## TiCoGe (Pnma, #62)
N12 results
density of states N(E) averaged over approximately E<sub>F</sub> ± 0.4 eV: 0.800 states/eV per atom

## Y<sub>4</sub>Hf<sub>2</sub>As<sub>5</sub>P (Cm, #8), uniaxially strained by +2.4% along [010], zero transverse strain
PBEsol results
density of states N(E) averaged over approximately E<sub>F</sub> ± 0.4 eV: 0.290 states/eV per atom
strain energy E<sub>s</sub>: 6.694 meV atom⁻¹
applied uniaxial stress (σ > 0 for tension): 4.098 GPa

## MgScCuZn (P4/nmm)
r2SCAN results
density of states N(E) averaged over approximately E<sub>F</sub> ± 0.4 eV: 0.424 states/eV per atom

## Hf<sub>6</sub>Co<sub>4</sub>Cu<sub>5</sub>Au (Amm2, #38), -0.8% uniaxial deformation along [001]
PBEsol results
density of states N(E) averaged over approximately E<sub>F</sub> ± 0.4 eV: 0.738 states/eV per atom
strain energy E<sub>s</sub>: 0.424 meV atom⁻¹
applied uniaxial stress (σ > 0 for tension): -1.134 GPa

## D024 HfPd<sub>3</sub>
PBEsol+SOC results
density of states N(E) averaged over approximately E<sub>F</sub> ± 0.4 eV: 0.153 states/eV per atom

## TaAu<sub>6</sub>Ni (P4/mmm, #123)
r2SCAN results
density of states N(E) averaged over approximately E<sub>F</sub> ± 0.4 eV: 1.020 states/eV per atom

## Cr3FeCo4 (I4/mmm), -3% biaxial strain in the (001) plane
PBEsol results
remark: doubtful
density of states N(E) averaged over approximately E<sub>F</sub> ± 0.4 eV: 1.134 states/eV per atom
largest on-site spin moment: 1.009 μB
strain energy E<sub>s</sub>: 23.33 meV atom⁻¹
mean biaxial stress (tension positive): -12.04 GPa

## Mo<sub>2</sub>WAl<sub>3</sub>O<sub>12</sub> (C2/m, #12)
mTASK results
density of states N(E) averaged over approximately E<sub>F</sub> ± 0.4 eV: 0.149 states/eV per atom

## TaVTi<sub>2</sub>Se<sub>8</sub> (P-1, #2), lattice parameters set to TaVSn<sub>2</sub>Se<sub>8</sub> values
optB88-vdW results
density of states N(E) averaged over approximately E<sub>F</sub> ± 0.4 eV: 0.567 states/eV per atom
spin polarisation near the Fermi level: 54.77 %
largest on-site spin moment: 1.934 μB

## ordered Zr<sub>0.5</sub>Ti<sub>0.5</sub>Si (Pmm2, #25)
r2SCAN results
density of states N(E) averaged over approximately E<sub>F</sub> ± 0.4 eV: 0.519 states/eV per atom

## AgNi8In3 (R3m), +1% biaxial strain in the (10-10) plane
PBEsol results
density of states N(E) averaged over approximately E<sub>F</sub> ± 0.4 eV: 1.103 states/eV per atom
strain energy E<sub>s</sub>: 1.552 meV atom⁻¹
mean biaxial stress (tension positive): 1.916 GPa

## GeSi<sub>3</sub>C<sub>3</sub> (R3m, #160), at 5 GPa
MS-B86bl results
density of states N(E) averaged over approximately E<sub>F</sub> ± 0.4 eV: 0.180 states/eV per atom

## TaWN<sub>2</sub> (P-3m1, #164), lattice parameters set to TaNbN<sub>2</sub> values
r2SCAN results
density of states N(E) averaged over approximately E<sub>F</sub> ± 0.4 eV: 0.369 states/eV per atom

## Ta<sub>4</sub>VW (Pmmm, #47)
r2SCAN results
density of states N(E) averaged over approximately E<sub>F</sub> ± 0.4 eV: 1.187 states/eV per atom

## Sc<sub>6</sub>Bi<sub>2</sub>SbTe<sub>3</sub> (C2/m, #12), (001) in-plane biaxial strain of -4.5%
MS1 results
density of states N(E) averaged over approximately E<sub>F</sub> ± 0.4 eV: 0.491 states/eV per atom

## Ag<sub>2</sub>Zn<sub>5</sub>Al (Pbam, #55), (010) in-plane biaxial strain of +1%
r2SCAN results
density of states N(E) averaged over approximately E<sub>F</sub> ± 0.4 eV: 0.287 states/eV per atom
mean biaxial stress (tension positive): 1.040 GPa

## Ag<sub>2</sub>Cu<sub>4</sub>Ni<sub>3</sub>Sn<sub>3</sub> (P3m1, #156)
r2SCAN results
density of states N(E) averaged over approximately E<sub>F</sub> ± 0.4 eV: 0.379 states/eV per atom

## FeCo<sub>3</sub>Si<sub>2</sub> (Cm, #8), ordering with Cm symmetry, 53% of pairs unlike
HSE06 results
density of states N(E) averaged over approximately E<sub>F</sub> ± 0.4 eV: 0.211 states/eV per atom
spin polarisation near the Fermi level: -0.85 %
largest on-site spin moment: 2.378 μB

## YbFe<sub>2</sub>Ge<sub>2</sub> (I4/mmm, #139), FM
r2SCAN-L results
remark: 4f moments left out
density of states N(E) averaged over approximately E<sub>F</sub> ± 0.4 eV: 0.657 states/eV per atom
spin polarisation near the Fermi level: -10.52 %
largest on-site spin moment: 1.901 μB

## WTiMo2Te8 (Imm2)
rev-vdW-DF2 results
density of states N(E) averaged over approximately E<sub>F</sub> ± 0.4 eV: 0.458 states/eV per atom

## W5Co2Ni5 (C2/m)
optPBE-vdW results
density of states N(E) averaged over approximately E<sub>F</sub> ± 0.4 eV: 0.960 states/eV per atom

## double perovskite IrLa2O6Zn
optB88-vdW results
density of states N(E) averaged over approximately E<sub>F</sub> ± 0.4 eV: 0.533 states/eV per atom
spin polarisation near the Fermi level: -27.74 %
largest on-site spin moment: 0.503 μB
measured: ordered moment 0.87 μB (monoclinic double perovskite, for Ir, 1.8 K, neutron powder diffraction)

## MnPtTe (R3m, #160), uniaxially strained by -1.5% along [1-100], zero transverse strain
PBEsol results
density of states N(E) averaged over approximately E<sub>F</sub> ± 0.4 eV: 0.322 states/eV per atom
largest on-site spin moment: 4.020 μB
strain energy E<sub>s</sub>: 2.024 meV atom⁻¹
applied uniaxial stress (σ > 0 for tension): -2.106 GPa

## Ag<sub>3</sub>Mn<sub>3</sub>VS<sub>8</sub> (R-3m, #166)
HISS results
density of states N(E) averaged over approximately E<sub>F</sub> ± 0.4 eV: 0.115 states/eV per atom
spin polarisation near the Fermi level: 99.90 %
largest on-site spin moment: 4.226 μB